{"compound": "sodium bismuth oxide (Na3BiO4)", "space_group": "P2/c", "experiment": "band gap 2.61 eV (monoclinic, powder)", "method": "DFT-HSE06", "calculated band gap [eV]": 2.71}
{"compound": "AlSbTe3", "space_group": "R3m", "method": "DFT-HSE06", "calculated band gap [eV]": 0.99}